Computed values

At the DFT (PBE) level, the NbTaCTe(100) surface in Imm2 (t_film = 8.0 Å) shows a computed band gap of 0.00 eV.
At the DFT (PBEsol) level, an atomically thin sheet of ordered Sn0.5Ge0.5Sb2Te2Se2 shows an IP of 4.88 eV.
At the MACE-MPA-0 (machine-learned potential) level, Zr4Hf4SiCN6 in P2/m shows a volume per atom of 12.8 Å³ per atom.
At the DFT (PBEsol) level, the neutral point defect V_Hf (6-fold site) in HfGe2N4 in R3m (supercell size: 28 atoms) shows a mean outward relaxation of the nearest neighbours around the defect of 0.033 Å and a largest atomic shift in the host crystal of 0.090 Å.
According to PET-OMat-S (machine-learned potential), Sn2Au7Rb3Cs in R3m has a G_Hill of 10.17 GPa, a Hill-averaged Young's modulus of 27.69 GPa, a highest Γ-point phonon frequency of the simulation cell of 171.3 cm^-1, an E_mix (ref. Cs4Au7Sn2 and Rb4Au7Sn2, both R-3m) of 1.116 meV atom⁻¹, a ν_VRH of 0.361 and a longitudinal sound velocity v_l (polycrystalline) of 2.425 km s⁻¹.
At the DFT (PBEsol) level, a (001)-cut slab of NiSi (approximately 11 Å thick, with Al on the outermost Si sites) shows a workfunction of 4.04 eV.
Experimentally, BiI (C2/m) has a = 14.353, b = 4.423, c = 10.476 Å (beta, monoclinic base-centred, single crystal, 296 K, single-crystal X-ray diffraction, on the paper's own axes). According to PBE+D3(BJ), beta-BiI has a lattice parameter a of 14.67 Å, a lattice parameter b of 4.360 Å and a length of lattice vector c of 10.57 Å.
According to DFT (PBEsol), the neutral point defect V_Sn in rutile SnO2 in P42/mnm (supercell size: 24 atoms, chemical potential limit: O-rich) has a defect formation enthalpy ΔH_f of 7.25 eV.
Measurements on SnSeS (alloy, P-3m1) find a band gap of 1.59 eV (nanostructure, diffuse reflectance). At the HSE06@PBE level, the SnSeS(110) surface in Imma (t_film = 10.8 Å) shows a computed band gap of 1.29 eV.
In experiments on Cs2O (R-3m), the electron affinity is 0.6 eV (n-type). According to HSE06@PBE, the anti-CdCl2-type Cs2O(11-20) surface in R-3m (t_film = 4.1 Å) has an electron affinity of 1.14 eV.
At the HSE06 hybrid DFT level, the ordered Sn0.25Si0.75C(11-20) surface in P3m1 (t_film = 8.1 Å) shows a computed band gap of 0.95 eV.
According to DFT (PBEsol), the neutral point defect H_i in ordered W0.875Mo0.125 in C2/m (supercell size: 32 atoms, chemical potential limit: Mo-rich) has a defect formation enthalpy ΔH_f of 0.68 eV.